Calculated properties

[LDA] rutile VO2 (P42/mnm, #136): D(E) averaged from about 0.2 eV below to about 0.2 eV above E_F = 0.796 states/eV per atom, largest local spin magnetic moment μ_spin = 0.011 μ_B
[PET-MAD-S 1.6 (machine-learned potential)] α-LiFeO2-type InLiO2, +1.2% biaxial strain in the (001) plane: energy relative to the unstrained structure = 2.175 meV per atom, half-trace of the in-plane stress tensor (compression negative) = 2.609 GPa
[PBE] HfSTe, sheet: theoretical E_g = 0.17 eV
[PBE] CuGaO2 (P3m1): total magnetic moment per atom = 0.04 μB/atom
[PBEsol] GaInNSb (P3m1, #156), -3% biaxial strain in the (0001) plane, other dimensions held (remark: doubtful): Fermi-surface average of v_F = 4.699 10⁵ m/s, energy relative to the unstrained structure = 21.17 meV per atom
[PBEsol+D3(BJ)] LiNa2F3 (P-3m1, #164), -2% biaxial strain in the (0001) plane: lowest zone-centre optic mode frequency (negative when imaginary) = 153.7 cm⁻¹
[r²SCAN] ZrSi3O8 (P3, #143), +0.8% uniaxial strain along [0001]: a = 5.270 angstrom, unit-cell edge length c = 9.214 angstrom, theoretical density = 2.274 g/cc, ⟨d_NN⟩ = 1.641 angstrom, smallest first-neighbour distance of oxygen = 1.606 angstrom, maximum first-shell O–neighbour separation r_max = 1.622 angstrom
[PBE] AlMn8Hf3 (R3m, #160): cell volume per atom = 13.6 Å³ per atom
[PBEsol] Ge3N4 (P31c), -1% biaxial strain in the (0001) plane (remark: doubtful): hole effective mass m_h* harmonically averaged over directions = 1.394 m0
[PBE] HfN (P63/mmc, #194), +1% biaxial strain in the (0001) plane, other dimensions held (remark: doubtful): Fermi-surface average of v_F = 4.728 10⁵ m/s
[PET-OMat-S (machine-learned potential)] SnIn2Cu9 (P-3m1, #164): ΔH_f = 0.03 eV atom⁻¹
[PBE] VTa4C5 (R-3m, #166), +1% biaxial strain in the (0001) plane: D(E) averaged from about 0.2 eV below to about 0.2 eV above E_F = 0.403 states/eV per atom, energy relative to the unstrained structure = 3.881 meV per atom, half-trace of the in-plane stress tensor (compression negative) = 5.604 GPa
[LDA] PtPdGeSi (Pm, #6), -2.4% uniaxial strain along [001]: D(E) averaged from about 0.4 eV below to about 0.4 eV above E_F = 0.273 states/eV per atom
[PBE] TaLuO4 (P-4m2, #115), on the lattice of ScTaO4: theoretical minimum direct band gap = 2.701 eV
[EAM (force field)] Ni9PtCo2 (P4/mmm, #123): cell volume per atom = 11.1 Å³ per atom
[HSE06] ordered ZnSe0.8Te0.2 (I-4m2, #119), +2% biaxial strain in the (100) plane: theoretical minimum direct band gap = 1.674 eV
[optB88-vdW] cubic ZrSrO3 (Pm-3m, #221): theoretical minimum direct band gap = 3.656 eV
[rigid-ion Morse (force field)] rock salt ZnO (Fm-3m, #225): maximum phonon frequency at Γ (simulation cell) = 724.2 cm⁻¹
[r²SCAN+D3(BJ)] GaInSe3 (R32, #155) (remark: doubtful): D(E) averaged from about 0.2 eV below to about 0.2 eV above E_F = 0.015 states/eV per atom
[PBE] NiRuGe2 (P21/m, #11): D(E) averaged from about 0.2 eV below to about 0.2 eV above E_F = 0.409 states/eV per atom
[PBEsol] Pt (Fm-3m, #225): cell volume per atom = 15.0 Å³ per atom; vs experimental value: volume 15.09 Å³/atom (diffraction)
[PBEsol] LiPdGa2 (Fm-3m), +2.4% biaxial strain in the (001) plane: D(E) averaged from about 0.2 eV below to about 0.2 eV above E_F = 0.240 states/eV per atom, Fermi-surface average of v_F = 10.17 10⁵ m/s, energy relative to the unstrained structure = 4.275 meV per atom, half-trace of the in-plane stress tensor (compression negative) = 1.916 GPa
[MACE-MPA-0 (machine-learned potential)] YBaCuRuO5 (P4mm): lowest zone-centre optic mode frequency (negative when imaginary) = 68.21 cm⁻¹
[r²SCAN] Nb2NaKO6 (R3, #146): cell volume per atom = 12.7 Å³ per atom
[PBEsol] FeB-type MnB, +4.5% biaxial strain in the (001) plane: maximum first-shell Mn–neighbour separation r_max = 2.236 angstrom, out-of-plane strain normal to (001) = -2.400 %
[PBE] MgCd2S2Se (P3m1, #156): c33 = 84.93 GPa, c44 = 14.54 GPa
[PBE] SiC (P-6m2, #187): D(E) averaged from about 0.2 eV below to about 0.2 eV above E_F = 0.285 states/eV per atom, Fermi-surface average of v_F = 10.74 10⁵ m/s
[SevenNet-0 (machine-learned potential)] Hf3BaO6 (P4/mmm, #123): cell volume per atom = 14.1 Å³ per atom
[LDA] MgSnS2 (P4mm), at 1 GPa: theoretical minimum direct band gap = 1.011 eV
[PET-OMat-S (machine-learned potential)] YInSc2N4 (Cmmm, #65): lowest zone-centre optic mode frequency (negative when imaginary) = 112.5 cm⁻¹
[r²SCAN] AgFe (R-3m, #166), +1.6% biaxial strain in the (10-10) plane: D(E) averaged from about 0.2 eV below to about 0.2 eV above E_F = 0.819 states/eV per atom, Fermi-surface average of v_F = 4.182 10⁵ m/s, spin polarisation near the Fermi level = -67.19 %, largest local spin magnetic moment μ_spin = 3.126 μ_B
[PBEsol] In5PAs2Sb2 (Cm, #8), -3.6% biaxial strain in the (010) plane, other dimensions held (remark: doubtful): energy relative to the unstrained structure = 31.96 meV per atom